Calculated properties

Compound  Symmetry  Method  Cell volume per atom [Å³ per atom]  measured
RuTiSi  #189  r2SCAN meta-GGA  14.2  RuTiSi (Ima2): volume = 14.16 Å³/atom (diffraction)
W8Cr  I4/mmm  PET-OMat-S (machine-learned potential)  15.7  -
PbK2SeTe  #11  r2SCAN meta-GGA  41.3  -
Al3NiRhPt  #139  HSE12s  13.0  -
ullmannite-type IrSbSe  -  PET-OMAD-S (machine-learned potential)  19.7  -
CaCu6Ge2  P4/mmm  PET-OMat-S (machine-learned potential)  15.1  -
Hg2Zn2S3Se  #6  Stillinger-Weber (force field)  23.1  -
Pb3InRu2  #69  HSE06 hybrid DFT  22.9  -
Ga7N3Sb2As2  #1  PET-OMAD-S (machine-learned potential)  18.1  -
AgAuMg2  #225  r2SCAN meta-GGA  17.7  -
SnPb2S3  #71  PET-MAD-S 1.6 (machine-learned potential)  26.1  -
InZnAg  #156  r2SCAN meta-GGA  19.0  -